DFT results

At the HSE06 level, Fe2CoNi3(100) surface (Cmmm) (5.2 Å film) shows a magnetic moment of 1.75 μ_B/atom.
According to PBEsol, scheelite-type EuVO4(001) surface (11.3 Å film) has a magnetic moment of 1.00 μ_B/atom.
At the PBEsol level, In2MnHfTiS6 (C2) shows a magnetic moment of 0.42 μ_B/atom.
At the r²SCAN level, BaSrNiF6 (P3m1) shows a magnetic moment of 0.22 μ_B/atom.
According to HSEsol, LaMnFeSi2 (I-4m2) has a magnetic moment of 1.36 μ_B/atom.
According to PBEsol, Rh3CuNi4 (Cmmm) (remark: doubtful) has a magnetic moment of 0.18 μ_B/atom.
According to r²SCAN, GdCr2Si2(100) surface (I4/mmm) (7.6 Å film) has a magnetic moment of 2.91 μ_B/atom.
According to PBEsol, FeCo3Ni2(11-20) surface (P3m1) (3.7 Å film) has a magnetic moment of 1.61 μ_B/atom.
According to r2SCAN+rVV10, alpha-TeVO4(001) surface (6.0 Å film) has a magnetic moment of 0.17 μ_B/atom.
According to r²SCAN, Ti2NbPt3(001) surface (Imma) (17.7 Å film) has a magnetic moment of 0.17 μ_B/atom.
At the r²SCAN level, CrAl12(001) surface (Im-3) (3.7 Å film) (remark: doubtful) shows a magnetic moment of 0.36 μ_B/atom.
According to r²SCAN, Pt2PdNi4(11-20) surface (R3m) (6.6 Å film) has a magnetic moment of 0.70 μ_B/atom.
At the HSE06 level, FePtNi4 (P2/m) shows a magnetic moment of 1.21 μ_B/atom.
According to HSE06, the (100) surface of Ni4ZnO5 (C2/m) (12.8 Å film) (remark: not the ground state) has a magnetic moment of 0.67 μ_B/atom.
At the PBEsol level, FeCu2Al4(0001) surface (R-3m) (13.2 Å film) shows a magnetic moment of 0.11 μ_B/atom.
According to PBEsol, Co2Pt2Ni5 (C2/m) has a magnetic moment of 0.85 μ_B/atom.
According to PBEsol, ZrTiFe2(110) surface (P4/mmm) (4.3 Å film) has a magnetic moment of 0.41 μ_B/atom.
At the WC level, a (100) film of Co2Pd2Ni5 (about 10 Å thick (on the ordered crystal's own axes), with Fe for the outermost Co) shows a magnetic moment of 1.00 μ_B/atom.
According to PBEsol, LaIrSbO6(11-20) surface (P312) (10.6 Å film) has a magnetic moment of 0.11 μ_B/atom.
According to PBEsol, BaMn2C2(100) surface (I4/mmm) (8.9 Å film) has a magnetic moment of 0.41 μ_B/atom.
At the PBEsol level, Y3MnAl3Ge2(10-10) surface (P-62m) (11.9 Å film) (remark: not the ground state) shows a magnetic moment of 0.27 μ_B/atom.
At the LDA level, CoPtCu4 (P-3m1) shows a magnetic moment of 0.25 μ_B/atom.
According to r²SCAN, Cs2TlMnCl6(110) surface (Fm-3m) (7.5 Å film) has a magnetic moment of 0.40 μ_B/atom.
According to optB88-vdW, Fe2ZrSi2(100) surface (I4/mmm) (5.7 Å film) has a magnetic moment of 0.28 μ_B/atom.
At the r²SCAN level, B20 MnSi (P213) shows a magnetic moment of 1.01 μ_B/atom. In experiments on it, the saturation moment per atom is 0.2 μB (cubic B20, single crystal, SQUID magnetometry).
According to rVV10, ZrTaNbMoS8 (Pmm2) (remark: doubtful: two programs disagree under rVV10) has a magnetic moment of 0.08 μ_B/atom.
At the r²SCAN level, MnFe2ZnN (P4/mmm) shows a magnetic moment of 1.63 μ_B/atom.
At the HSEsol level, MnNi5(010) surface (Cmmm) (10.5 Å film) shows a magnetic moment of 1.27 μ_B/atom.
At the PBEsol level, a (001) film of RaCrS2 (about 9 Å thick (on the ordered crystal's own axes), with O for the outermost S) shows a magnetic moment of 0.94 μ_B/atom.
At the r2SCAN+SOC level, Rb2LiCrI6 (P-3m1) shows a magnetic moment of 0.30 μ_B/atom.
At the HSEsol level, CrZrTaC3 (Imm2) shows a magnetic moment of 0.46 μ_B/atom.
According to r²SCAN, Co3Si(111) surface (Pm-3m) (11.9 Å film) has a magnetic moment of 0.98 μ_B/atom.